Computed values

crystal, space group, case, method, remark, result, expt.
cubic AsB, -, "biaxial ε∥ = +1.2%, (111) plane", PBE, -, electron effective mass 0.30 m_e, -
Al3NP2, Imm2, -, PET-OMat-S (machine-learned potential), -, lowest optical-branch frequency at the BZ center (negative for an imaginary mode) 147.5 1/cm; directionally averaged lattice thermal conductivity κL at 300 K 39.35 W m⁻¹ K⁻¹; directionally averaged lattice thermal conductivity at 300 K without isotope scattering 39.35 W m⁻¹ K⁻¹, -
CaC2-type C2Y, -, -, PBEsol, -, atomic volume 13.5 Å³ per atom, volume = 13.95 Å³/atom (diffraction)
C4Si3Ti, No. 115, -, GFN1-xTB (tight binding), -, elastic stiffness constant C13 133.3 GPa; elastic stiffness constant C33 259.0 GPa; elastic stiffness constant C44 83.75 GPa; ν_VRH 0.299; longitudinal wave speed cL in a polycrystal 9.513 km/s; transverse elastic wave velocity in the polycrystal 5.092 km/s, -
beta-brass (CuZn), No. 221, -, PBEsol, -, bulk modulus K 140 GPa, bulk modulus = 116.2 GPa (from measured elastic constants)
GeSn, No. 164, -, PBEsol, -, density of electronic states g(E) within roughly 0.2 eV on either side of the Fermi level 0.238 states/eV per atom; ⟨vF⟩ 4.442 10⁵ m/s; G_VRH 21.37 GPa; VRH-averaged elastic modulus E 56.03 GPa; elastic stiffness constant C11 72.60 GPa; elastic stiffness constant C12 37.40 GPa, -
B2 IrLu, -, -, LDA, -, atomic volume 17.7 Å³ per atom, volume = 18.50 Å³/atom (diffraction)
CrB-type CaSi, -, -, PBE, doubtful, ⟨vF⟩ 3.483 10⁵ m/s, -
zinc-blende AlP, F-43m, +2% biaxial strain in the (001) plane, MACE-MPA-0 (machine-learned potential), -, atomic volume 21.0 Å³ per atom, -
hcp Ag, P63/mmc, at 3 GPa, SCC-DFTB (tight binding), -, atomic volume 18.8 Å³ per atom, Ag (P63/mmc) at ambient pressure: volume = 17.81 Å³/atom (diffraction)
Al2Hf3MoN2, No. 156, -, MACE-MPA-0 (machine-learned potential), -, lowest optical-branch frequency at the BZ center (negative for an imaginary mode) 52.07 1/cm, -
α-BeO4S, -, "biaxial ε∥ = +1.2%, (001) plane", PBEsol, -, G_VRH 32.32 GPa; VRH-averaged elastic modulus E 71.72 GPa; elastic stiffness constant C11 80.24 GPa; elastic stiffness constant C12 -22.73 GPa; elastic stiffness constant C13 23.60 GPa, -
rhombohedral GeTe, -, -, PBE, -, formation enthalpy -0.12 eV atom⁻¹, formation enthalpy = -7.8 kcal/mol (298 K)
CHfRuW, No. 187, -, PET-MAD-S 1.6 (machine-learned potential), without LO-TO splitting, highest phonon wavenumber at q = 0 (without LO–TO splitting) 616 1/cm, -
NbRuSi, No. 216, keeping the VRuSi lattice, PBEsol, -, electron-phonon coupling constant λ 1.170; mean free path le of conduction electrons at 300 K 1.657 nm, -
ScAuGe, P63mc, -, PBE, doubtful, density of electronic states g(E) within roughly 0.2 eV on either side of the Fermi level 0.172 states/eV per atom, -